Sc2AsTe (R-3m, rhombohedral); r2SCAN+SOC; density of states within about 0.2 eV of the Fermi level: 0.463 states/eV per atom; mean Fermi velocity: 4.704 10⁵ m/s
Ti3CoRh2 (P4/mmm, tetragonal); DFT-PBEsol (remark: doubtful); net moment: 0.1 μB per atom
Pb6ZnS2Se5 (R3m, rhombohedral); DFT-PBEsol (remark: without LO-TO splitting); top optical phonon: 245 cm⁻¹
In2AlGa3As6 (P1), on the lattice of In2AlGa3P6; DFT-PBEsol (remark: without LO-TO splitting); top optical phonon: 410 cm⁻¹
Ir4Sn7Pb (P-43m); DFT-r2SCAN; density: 11.43 g/cm³; mean distance to the nearest neighbour: 2.746 Å; lattice constant a: 6.403 Å; mean distance from Sn to its 4 nearest neighbours: 2.762 Å; mean distance from Pb to its 4 nearest neighbours: 2.853 Å
Mg2Y2LuIn (P-3m1); DFT-PBEsol; lowest optical phonon at the zone centre (negative if imaginary): 75.47 cm⁻¹
PrAgGa2Al (I-4m2, tetragonal); PET-OMat-S (machine-learned potential); bulk modulus: 75 GPa
HfTiGe2O8 (I-4, tetragonal), under 8 GPa; DFT-r2SCAN; lowest optical phonon at the zone centre (negative if imaginary): 154.1 cm⁻¹; mean electronic relative permittivity: 5.110; long-wavelength refractive index (mean over directions): 2.260; birefringence (extraordinary less ordinary index): -0.080
SO3 (P6322, hexagonal); DFT-PBEsol; volume: 7 Å³ per atom [experiment: SO3 (Pna21): volume = 14.34 Å³/atom (diffraction)]
BaRu2C2 (I4/mmm, tetragonal); DFT-HSE06; theoretical band gap: 0.0 eV
GeCu2O4 (Fddd, orthorhombic), under biaxial strain of +2% in the (110) plane, other dimensions fixed; DFT-PBEsol (remark: doubtful: it relaxed to a cell whose proportions differ from the given one's by over 8%); lowest optical phonon at the zone centre (negative if imaginary): 99.04 cm⁻¹
CaZnTe2 (P-31m, trigonal); DFT-r2SCAN; density: 5.251 g/cm³; mean distance to the nearest neighbour: 3.018 Å; lattice constant a: 7.468 Å; lattice constant c: 7.084 Å; mean distance from Ca to its 6 nearest neighbours: 3.075 Å; mean distance from Zn to its 6 nearest neighbours: 3.037 Å
PdBi2 (Pa-3); DFT-r2SCAN; density of states within about 0.4 eV of the Fermi level: 0.448 states/eV per atom
InAl4P4As (R3m, rhombohedral); DFT-HSE06; theoretical band gap: 1.9 eV
HfZrTi2S8 (P3m1, trigonal), uniaxially strained by -1% along [11-20]; r2SCAN+D3(BJ) (remark: without LO-TO splitting); top optical phonon: 382 cm⁻¹
trigonal Se, uniaxially strained by +1% along [0001]; r2SCAN+D3(BJ); theoretical smallest direct gap: 1.152 eV [experiment: unstrained Se (P3221): smallest direct gap = 1.95 eV (at an unstated temperature)]